At the DFT-LDA level, a sheet of MoSSe (Pm) (1 layer) (remark: doubtful) shows an ionization potential of 6.23 eV.

At the DFT (r2SCAN) level, the Pb₂SnSe₂Te(100) surface (#71) (8.7 Å film) shows an ionization potential of 4.20 eV.

At the r2SCAN+rVV10 level, a sheet of MnP2SnS6 (C2) (2 layers) shows an ionization potential of 5.69 eV.

According to DFT (r2SCAN), a sheet of Pd₂TeSe₃ (#4) (1 layer) (remark: doubtful) has an ionization potential of 5.39 eV.

According to DFT (PBEsol), the (11-20) surface of InAlPAs (R3m) (6.1 Å film) has an ionization potential of 5.33 eV.

At the DFT (PBE) level, a sheet of Zr₃Se₂S₄ shows an ionization potential of 6.05 eV.

According to SCAN, the GaIn₃N₄(010) surface (#8) (5.2 Å film) has an ionization potential of 5.48 eV.

At the DFT (PBE) level, the Sc₄O₃Se₂S(100) surface (#5) (4.4 Å film) shows an ionization potential of 5.41 eV.

At the DFT-LDA level, the Zn₂GeS₄(101) surface (#121) (14.0 Å film) shows an ionization potential of 6.39 eV.

According to HSE06@PBE, the A-type yttrium(III) oxide(112̄0) surface (#164) (7.3 Å film) has an ionization potential of 5.59 eV.

According to r2SCAN+rVV10, a sheet of HfSSe (#156) (2 layers) (remark: doubtful) has an ionization potential of 5.94 eV.

At the DFT-LDA level, the ZnHg₂SeTe₂(100) surface (#119) (9.0 Å film) shows an ionization potential of 5.38 eV.

According to HSE06@PBE, the alpha-quartz germanium oxide(0001) surface (5.8 Å film) has an ionization potential of 9.60 eV.

According to BLYP, the half-Heusler PdScSb(110) surface (4.4 Å film) has an ionization potential of 3.72 eV.

At the PBE+D3 level, a sheet of Sb₂Se₃ (antimony(III) selenide) (#62) (2 layers) shows an ionization potential of 5.06 eV. Measurements on Sb2Se3 (orthorhombic, Pbnm setting, Pnma) find an ionisation energy of 5.13 eV ((100) face, XPS valence band edge and secondary electron cut-off).

According to PW91, the CuPt-ordered GaInSb₂(112̄0) surface (#160) (11.4 Å film) has an ionization potential of 4.58 eV.